Computed values

BaTiF6 (R-3m) by r2SCAN+rVV10 -> volume 14.0 Å³ per atom
V4HfO12 (Pbcn, no. 60) by r2SCAN -> compression modulus 6 GPa
V4BeSe7S (R3m, no. 160) by HSE06 -> calculated energy gap 0.94 eV
γ-Ti3O5 by r2SCAN+U (remark: the magnetic order is undecided) -> largest atomic magnetic moment 0.61 μ_B, saturation magnetic polarisation J_s 0.27 T, lowest energy among non-FM spin configurations, referenced to FM 1 meV per magnetic atom
Mn2CoO3 (P42/mmc, no. 131) by r2SCAN+U -> largest atomic magnetic moment 4.00 μ_B, saturation magnetic polarisation J_s 0.00 T, lowest energy among non-FM spin configurations, referenced to FM -108 meV per magnetic atom
RhTiLiSi (F-43m, no. 216), temperature: 300 by r2SCAN -> highest principal lattice thermal conductivity (LTC) at room temperature from an r2SCAN phonon BTE calculation 20.97 W/(m·K), isotopically pure average lattice thermal conductivity at room temperature (r2SCAN, BTE) 21.38 W/(m·K), r2SCAN BTE 4ph share of heat-carrying phonon scattering at room temperature 3.0 %, phonon MFP at 50% of cumulative κ_L at room temperature from the Boltzmann transport equation with r2SCAN 50.0 nm, lattice contribution to the thermal conductivity along a at room temperature (Boltzmann transport, r2SCAN functional) 20.97 W/(m·K), lattice contribution to the thermal conductivity along b at room temperature (Boltzmann transport, r2SCAN meta-GGA) 20.97 W/(m·K)
TiZr2Sc5N8 (I4/mmm, no. 139) by r2SCAN -> volume 11.3 Å³ per atom
BiSbAsTe3SI (Pm) by rev-vdW-DF2 -> volume 31.6 Å³ per atom
Sn3GaInMg3Sb8 (P-4, no. 81), (210) face by r2SCAN -> γ_surf 0.56 J m⁻²
AlW3 (Fm-3m, no. 225), (110) face by r2SCAN -> γ_surf 2.64 J m⁻²
WScC2 (R-3m, no. 166) by r2SCAN -> volume 11.1 Å³ per atom
ReNaO4 (I41/a, no. 88) by HSEsol -> formation energy -1.80 eV atom⁻¹ [lab value: formation enthalpy -249.4 kcal/mol (298 K)]
layered hexagonal MoMgN2 by r2SCAN+rVV10 -> density 6.42 g/cm^3, ΔE vs. competing phases -239 meV/atom, cohesion energy 5.48 eV atom⁻¹
SrO2 (I4/mmm, no. 139), element: Sr by harmonic phonons in HSE06 (as a correction to r2SCAN's) -> lowest ω_opt(Γ) from HSE06 (< 0 if imaginary) 91 cm⁻¹, HSE06 hybrid-functional frequency of the top Gamma-point mode excluding the LO shift 976 cm⁻¹, lowest phonon frequency at cell-doubling wavevectors (HSE06, negative if imaginary) -65 cm⁻¹, HSE06 most negative phonon frequency (0 if no imaginary modes) -65 cm⁻¹, highest HSE06 phonon frequency 976 cm⁻¹ [lab value: highest zone-centre phonon 865 cm⁻¹ (powder, Raman)]
In9Ni2K (P6/mmm, no. 191), (10-11) face, spin-paired calculation by r2SCAN -> γ_surf 0.56 J m⁻²
AlVO4 (C2/m) by r2SCAN+U -> formation energy -2.78 eV atom⁻¹
Nb3FeBa2K2O12 (R3m, no. 160) by r2SCAN+U -> magnetic moment 0.00 μB per atom
Mg5Sn3C2N10 (R-3m, no. 166) by PBEsol -> volume 11.0 Å³ per atom
BiAl2Sb2 (Pmn21, no. 31) by r2SCAN -> density 5.36 g/cm^3, ΔE vs. competing phases 32 meV/atom, cohesion energy 3.10 eV atom⁻¹, total DOS at the Fermi energy 0.06 per eV per atom
ordered CdSe0.75S0.25 (P63mc, no. 186) by r2SCAN -> magnetic moment 0.00 μB per atom
Zr2CN (I41/amd), (100) surface by r2SCAN -> work function 2.64 eV
beta-NbON by HSE06 -> formation energy -1.84 eV atom⁻¹
AlSi2As (R3m, no. 160), temperature: 300 by r2SCAN -> highest principal lattice thermal conductivity (LTC) at room temperature from an r2SCAN phonon BTE calculation 73.33 W/(m·K), isotopically pure average lattice thermal conductivity at room temperature (r2SCAN, BTE) 68.12 W/(m·K), r2SCAN BTE 4ph share of heat-carrying phonon scattering at room temperature 7.4 %, phonon MFP at 50% of cumulative κ_L at room temperature from the Boltzmann transport equation with r2SCAN 266.4 nm, lattice contribution to the thermal conductivity along a at room temperature (Boltzmann transport, r2SCAN functional) 73.33 W/(m·K), lattice contribution to the thermal conductivity along b at room temperature (Boltzmann transport, r2SCAN meta-GGA) 73.33 W/(m·K)
stannite ZnCu2SiTe4 (I-42m, no. 121) by DD-r2SCANH with spin-orbit coupling -> DD-r2SCANH minimum direct gap minus fundamental gap 0.11 eV